formula  symmetry  case  method  result  expt.
Nb4Co4Si7  I4/mmm, tetragonal  -  r²SCAN  V/N 12.9 Å3/atom  -
NaC10NF14  P-1, triclinic  -  HSE  calculated smallest direct band-gap energy Eg,dir 5.07 eV  -
calcium thioaluminate  R-3m, rhombohedral  -  r²SCAN+rVV10  modulus of rigidity (G) 22 GPa; Young modulus 55 GPa  -
Sr4Cu2O7  P21/c  -  r²SCAN+U  r2SCAN+U phonon thermal conductivity in the a direction at room temperature from Boltzmann transport theory 4.34 W m-1 K-1; κ_lat,b (300 K, BTE, r²SCAN+U) 3.31 W m-1 K-1; phonon thermal conductivity in the c direction at room temperature from the BTE with r2SCAN+U force constants 3.57 W m-1 K-1; phonon thermal conductivity κph in the direction where it is highest, from the Boltzmann equation with r2SCAN+U at room temperature 4.43 W m-1 K-1; Λ50 (r2SCAN+U phonon BTE, 300 K) 34.6 nm; orientation-averaged κph at room temperature with all elements monoisotopic (Boltzmann transport, r2SCAN with a Hubbard U correction) 3.78 W m-1 K-1  -
lanthanum oxytelluride  I4/mmm, tetragonal  -  r²SCAN  V/N 22.4 Å3/atom  volume 22.26 Å³/atom (diffraction)
NaMgSb  P4/nmm, tetragonal  -  r²SCAN  modulus of rigidity (G) 18 GPa; Young modulus 44 GPa  -
Pd2HfIn  Fm-3m  -  DFT-LDA  modulus of rigidity (G) 39 GPa; Young modulus 109 GPa  -
Ca3Ga2P4  C2/c, monoclinic  -  Boltzmann equation in r²SCAN+rVV10  Wigner coherence term as a fraction of the total lattice thermal conductivity at room temperature (r2SCAN, Boltzmann transport) 11.16 %; κph anisotropy ratio (max/min, 300 K, r2SCAN-BTE) 1.35; smallest eigenvalue of the κL tensor at room temperature (r2SCAN-BTE) 2.10 W m-1 K-1; average phonon linewidth-to-frequency ratio at room temperature from the Boltzmann transport equation with r2SCAN 2.38 %; average κL at room temperature (BTE, r2SCAN) 2.53 W m-1 K-1  -
LT-TiPtGe  -  (100) slab  r²SCAN  surface energy γ 2.17 J/m^2  -
Cr2VTe4  C2/m  -  r²SCAN, with independent particles  imaginary refractive index k of the film at 365 nm 1.79; Re(ñ) of the film at 365 nm 2.85  -
CuAl2Se3I  P1, triclinic  -  HSE  calculated bandgap energy 3.01 eV  -
Hf2TiO6  P42/mnm, tetragonal  -  TASK  calculated bandgap energy 3.48 eV  -
tetragonal zirconia  -  -  r²SCAN  magnetization M 0.00 μ_B/atom  -
Lu2NiSn2  C2/m, monoclinic  -  r²SCAN+rVV10  magnetization M 0.00 μ_B/atom  -
spinel zinc ferrite  Fd-3m, cubic  -  r²SCAN  calculated smallest direct band-gap energy Eg,dir 1.31 eV  smallest direct gap 2.33 eV (spinel, ceramic, optical, partially inverted spinel, diffuse reflectance)
MgCdZn2Te4  I-42m  -  HSEsol  high-frequency dielectric constant ε∞ 6.70; lowest Γ-point optical vibrational wavenumber 50 cm^-1; top of the phonon spectrum at Γ with the LO–TO correction applied 285 cm^-1  -
Nb2Te  P4/nmm, tetragonal  -  anisotropic Eliashberg theory in PBEsol, with spin-orbit coupling  Tc within anisotropic Migdal-Eliashberg theory (SOC included) 10.0 K  -
CdRuO4  P2/c  -  r²SCAN, harmonic  lowest Γ-point optical phonon frequency (r2SCAN, negative if imaginary) 59 cm^-1; frequency of the top phonon branch at Γ at the r2SCAN level, ignoring LO-TO splitting 789 cm^-1; softest cell-doubling zone-boundary phonon in r2SCAN (imaginary frequencies given as negative) -94 cm^-1; frequency of the leading phonon instability in r²SCAN (negative, 0 if no mode is unstable) -94 cm^-1; highest frequency in the r²SCAN phonon dispersion 818 cm^-1  -
Al5S8  F-43m  -  r²SCAN+rVV10  D_calc 2.72 g cm⁻³; formation energy ΔEcp relative to the most competing phases 72 meV atom⁻¹; energy of cohesion 4.47 eV per atom; Fermi-level density of states 0.38 per eV per atom  -
SnGe2Si  I-42d  -  a fit to the RPA's screening (on r²SCAN's bands)  screening wavenumber 1.18 Å⁻¹  -
CaPdBi2  P4/nmm, tetragonal  -  r²SCAN  ratio of the second-largest to the largest principal plasma energy 1; solar absorptance αs (flat surface) 31 %; visible light transmittance of a film 10 nm thick 47 %; quasi-static Q_LSPR (−ε1/ε2) at 633 nm 1.33; reflectivity at 633 nm 72 %; ΔR between polarizations at 633 nm 31 points  -
EuIr4In2Ge4  I-42m  temperature: 300, mass of: Eu, mass: 24.0  Boltzmann equation in r²SCAN, with Eu's mass set to 24  average phonon linewidth-to-frequency ratio at room temperature from the r2SCAN Boltzmann transport equation with the mass of one element modified 2.00 %; coherence fraction κC/(κP + κC) at room temperature from r2SCAN BTE calculations with one element's mass modified 4.00 %; r2SCAN BTE 4ph share of heat-carrying phonon scattering at room temperature with mass substitution on one element 3.0 %; mean free path above which phonons carry half of the heat at room temperature (Boltzmann transport equation, r²SCAN, altered mass for one element) 64.1 nm  -
wurtzite beryllium telluride  -  -  HSE06+D3  V/N 21.3 Å3/atom  -
ScAsO3  R3m, rhombohedral  -  r²SCAN, for one domain at 0 K  magnitude of d33 along [001] 1.8 pC/N  -
molybdenum diphosphide  Cmc21, orthorhombic  -  r²SCAN+rVV10, from the Fermi surface  mean intraband plasma frequency 2.11 eV  -
Na2PtSe2  Cmc21, orthorhombic  (001) slab  r²SCAN+rVV10  surface energy γ 0.32 J/m^2  -
Pd13Te2  P-1, triclinic  -  r²SCAN  D_calc 11.44 g cm⁻³; formation energy ΔEcp relative to the most competing phases 19 meV atom⁻¹; energy of cohesion 4.00 eV per atom; Fermi-level density of states 0.66 per eV per atom  -
Ti5CuBi3  P63/mcm, hexagonal  -  r²SCAN  square root of the Fermi-surface average of v_F² 2.92 10⁵ m/s; plasma frequency ωp along a 2.14 eV; ħω_p,b 2.14 eV; plasma frequency along the c axis 3.08 eV  -
La2MnZrO6  P21/c, monoclinic  -  r²SCAN+U  compression modulus 150 GPa  -
BaSr2Nb2O8  R-3m, rhombohedral  -  HSE  formation energy -2.98 eV per atom  -
K3P  P63/mmc  -  strained cells' levels (r²SCAN, without spin-orbit coupling)  conduction-band deformation potential 0.5 eV  -
Cu8Al  I4/mmm  (110) surface  r²SCAN  work function φ 4.46 eV  -